PBEsol gives In5GaPAs5 (space group P3m1) (+0.75% biaxial strain in the (0001) plane) an out-of-plane strain normal to (0001) of -0.441 %. PET-MAD-S 1.6 (machine-learned potential) predicts that MgAgCu (space group Imma) has an isotropic shear modulus μ (Hill approximation) of 38.69 GPa, a Young's modulus (Voigt–Reuss–Hill average) of 100.5 GPa, a ν_VRH of 0.299, an aggregate compressional wave velocity VP of 4.544 km/s, a polycrystalline transverse sound velocity of 2.431 km/s and an elastic-constant Debye temperature TD of 317.2 K. LDA predicts that ilmenite-type magnesium metagermanate (space group R-3) has a c44 of 91.36 GPa, a ν_VRH of 0.256, an aggregate compressional wave velocity VP of 8.047 km/s, a polycrystalline transverse sound velocity of 4.612 km/s and an elastic-constant Debye temperature TD of 719.4 K. As measured, it has a longitudinal speed of sound of 7.97 km/s (ilmenite structure, polycrystal) and a transverse speed of sound of 4.21 km/s (ilmenite structure, polycrystal). r2SCAN predicts that Bi4Se3 (space group R-3m) has a cell volume per atom of 32 A^3/atom. As measured, Bi4Se3 (R-3m) has a volume of 30.08 Å³/atom (diffraction). PET-MAD-S 1.6 (machine-learned potential) predicts that B2 HfRu (space group Pm-3m) has an E_f of -0.9 eV per atom. Measurements on it find a formation enthalpy of -183.6 kJ/mol, or -0.9514 eV/atom (calorimetry). PBE+U gives Ba2SrMn3O7 (space group Pmmm) a cell volume per atom of 15 A^3/atom. PBEsol gives silicon(IV) oxide (space group Cmcm) a theoretical smallest valence-to-conduction band gap at the same k-point of 5.493 eV. Experiment gives SiO2 (P42/mnm) an optical gap of 8.75 eV (single crystal, 290 K, optical absorption threshold). r2SCAN predicts that Hf3Zr2N5 (space group C2/m) (-2% uniaxial strain along [100]) has a cell volume per atom of 12 A^3/atom. HSEsol predicts that TiO2 (space group P3121) has a theoretical smallest valence-to-conduction band gap at the same k-point of 5.057 eV. As measured, TiO2 (anatase, I41/amd) has a smallest direct gap of 3.5 eV. Tersoff (force field) predicts that Ge5Si (space group Imm2) (-0.75% biaxial strain in the (001) plane) (remark: without LO-TO splitting) has a top zone-centre optical mode of 430 1/cm. r2SCAN predicts that kotulskite (palladium monotelluride) (space group P63/mmc) has a near-Fermi-level density of states (DOS, window half-width ≈ 0.2 eV) of 0.492 states/eV per atom and a Fermi-surface average of vF of 5.900 10⁵ m/s. PBEsol gives Gd2CoTiO6 (space group Fm-3m) an E_f of -2.7 eV per atom.